1. orthorhombic ordered Mg0.25Cd0.75Se in Pmn21, orthorhombic: r2SCAN+rVV10 net spin moment 0.00 μB/atom
2. orthorhombic barium metaniobate in Pmma, orthorhombic: DFT-HSE06 calculated smallest direct gap 3.95 eV, mass density 5.53 g/cm³, decomposition energy (negative if stable) 35 meV/atom; vs lab value: BaNb2O6 (C2221): band gap = 3.84 eV (powder, diffuse reflectance); BaNb2O6 (orthorhombic): density = 5.44 g/cm³ (298 K)
3. monoclinic SiC6As2H18Cl4 (010) surface in P21/c, monoclinic: r2SCAN+rVV10 specific surface energy 0.13 J m⁻²
4. tetragonal ordered Ge0.75Si0.25 in P-4m2, tetragonal: the study of doping limits (r2SCAN, against HSE06's band edges) n-type pinning energy below the CBM -0.54 eV, p-type doping limit relative to the valence band maximum -1.62 eV, min(n-type doping limit below CBM, p-type doping limit above VBM) -1.62 eV
5. cubic Tl24PbMg3Cl32 in Pm-3m, cubic: HSEsol calculated E_gap with SO coupling 2.97 eV, mass density 5.26 g/cm³, decomposition energy (negative if stable) 15 meV/atom
6. tetragonal LaCoSb2 in P4/nmm, tetragonal: DFT-r2SCAN enthalpy of formation -0.73 eV atom⁻¹
7. trigonal ZnAl2 in P-3m1, trigonal: DFT-r2SCAN net spin moment 0.00 μB/atom
8. kesterite-type CZTS: HSEsol enthalpy of formation -0.61 eV atom⁻¹; vs lab value: formation enthalpy = -468 kJ/mol (at 298 K, by reaction calorimetry from simple sulphides)
9. tetragonal Hf3Ge in P42/n, tetragonal, C interstitial: DFT-r2SCAN E_bind (single C interstitial) 0.70 eV, partial atomic volume of a single added C atom 3.4 Å3, M_tot(host cell + one C atom) − M_tot(host cell) 0.00 μB
10. orthorhombic ScPtCd (011) surface in Cmcm, orthorhombic: DFT-r2SCAN vacuum work function 3.87 eV
11. rhombohedral Pd8Pt7TiF48 in R-3, rhombohedral: r2SCAN0 calculated Eg 4.67 eV
12. Sb3AsTe6 in R3m: r2SCANh average volume per atom 32.6 Å^3/atom